PET-OMATPES (a learned potential that was trained on r2SCAN), at its own relaxed structure and not DFT's predicts that Heusler HfRu2Sn has a formation energy of -0.70 eV per atom.
RPBE predicts that CoCO3 in R-3c has a calculated band gap of 0.71 eV.
DFT-r2SCAN predicts that B20 CoSi in P213 has a spin moment of Co of 0.00 μB.
vdW-DF-cx gives Ge3NaP3 in Pmc21, No. 26 a lattice constant a of 3.624 Å, a lattice constant b of 8.369 Å and a lattice constant c of 10.326 Å. Experiment gives it a = 3.628, b = 8.407, c = 10.332 Å (93 K, diffraction, on the paper's own axes).